crystal  space group  system  theory  remark  result  observed
Mg₅Y  P2/m  -  PBEsol+U  -  density of states within about 0.4 eV of the Fermi energy 0.621 states/eV per atom  -
MnFeIrSn  Pmmm  -  DFT (PBEsol)  without LO-TO splitting  maximum zone-center phonon frequency (no LO-TO splitting) 256 cm⁻¹  -
CeFeGe₃  I4mm  under uniaxial strain of -1% in the [001] direction  HSE06 hybrid DFT  -  calculated E_gap 0.00 eV  unstrained CeFeGe3 (I4mm): band gap = 0 eV (a metal, no gap)
wolframite-type scandium orthotantalate  -  +1.5% biaxial strain in (010), no Poisson relaxation  SevenNet-0 (machine-learned potential)  without LO-TO splitting  maximum zone-center phonon frequency (no LO-TO splitting) 762 cm⁻¹  -
AgCuGa2  I-4m2  -  r2SCAN meta-GGA  -  E_f 0.08 eV per atom  -
WCu₂Ni  P4/mmm  -  r2SCAN meta-GGA  -  E_f 0.48 eV per atom  -
Ru₂CuAl  Fm3̄m  -  DFT (PBEsol)  -  isotropic Poisson ratio (VRH) 0.307; polycrystalline longitudinal sound velocity 6.218 km/s; polycrystalline shear wave velocity 3.283 km/s; Debye temperature from elastic constants 466.6 K  -
CuAl2-type iron hemiboride  -  external pressure of 8 GPa  HSE12s  doubtful; without LO-TO splitting  maximum zone-center phonon frequency (no LO-TO splitting) 609 cm⁻¹  -
RbKZn2Sb2  P-3m1  -  vdW-DF3-opt2  -  average volume per atom 31.5 Å3/atom  -
Gd₃ScC  Pm3̄m  -  MACE-MPA-0 (machine-learned potential)  -  polycrystalline longitudinal sound velocity 3.833 km/s; polycrystalline shear wave velocity 2.211 km/s; Debye temperature from elastic constants 248.6 K  -
Hf₂Ir  P4/mmm  -  MACE-MPA-0 (machine-learned potential)  -  minimum optical phonon frequency ω_min at the Γ point (imaginary modes negative) 56.38 cm⁻¹  -
CoBiS  Pmn21  +1.5% biaxial strain in the (010) plane  HSE06 hybrid DFT  -  minimum optical phonon frequency ω_min at the Γ point (imaginary modes negative) 88.21 cm⁻¹  -
Li₂InRhO₄  P2/m  -  r2SCAN meta-GGA  -  unit-cell edge length a 5.187 Å; unit cell dimension b 3.117 Å; lattice parameter c 5.305 Å; D_calc 6.077 g cm⁻³; mean NN distance 2.116 Å; β (conventional cell) 109.7 deg  -
Ba₂Cu₂CoO₂Se₂  I4/mmm  -  mBEEF  -  magnetization M 0.24 μB/atom  -
Hf₂NbC₂N  I4mm  -  PET-OMAD-S (machine-learned potential)  without LO-TO splitting  maximum zone-center phonon frequency (no LO-TO splitting) 640 cm⁻¹  -
Li7O2Cl3  I4/mmm  at 3 GPa  DD-RSH-CAM  -  calculated E_gap 8.98 eV  -
Ge₂S₃  C2/m  -  TM  doubtful: it includes the strain energy of another functional's geometry  E_f -0.32 eV per atom  -
AuAlS₂  Ibam  -  rev-vdW-DF2  -  minimum optical phonon frequency ω_min at the Γ point (imaginary modes negative) 51.17 cm⁻¹; orientation-averaged phonon thermal conductivity at 300 K 7.406 W/m·K; isotopically pure lattice thermal conductivity κ_pure at 300 K, averaged over x, y and z 7.461 W/m·K  -
InGaAl2P4  Amm2  -  PBEsol on HSE06 bands + spin-orbit coupling  -  one-third of the trace of the electron mobility tensor at 300 K 242.0 cm² V⁻¹ s⁻¹; isotropically averaged hole mobility (T = 300 K) 221.9 cm² V⁻¹ s⁻¹  -
Ca₂LaSc  P4mm  -  r2SCAN+D3(BJ)  -  E_f 0.09 eV per atom  -
Cs₂Li₄PSb  Pmm2  -  r2SCAN+D4  without LO-TO splitting  maximum zone-center phonon frequency (no LO-TO splitting) 458 cm⁻¹  -
Sc3As2S  Immm  -  DFT (PBEsol)  doubtful: the average over energy may be far from the value at the Fermi level itself, and can even change the other way  density of states within about 0.2 eV of the Fermi energy 0.293 states/eV per atom  -
Pd₂Ni  I4/mmm  under uniaxial strain of +2% in the [001] direction  r2SCAN meta-GGA  doubtful: the result may have an error that comes from the set-up or the analysis  minimum optical phonon frequency ω_min at the Γ point (imaginary modes negative) -58.52 cm⁻¹  -
Au₃Si  Pmmm  -  DFT (PBEsol)  -  average volume per atom 16.7 Å3/atom  -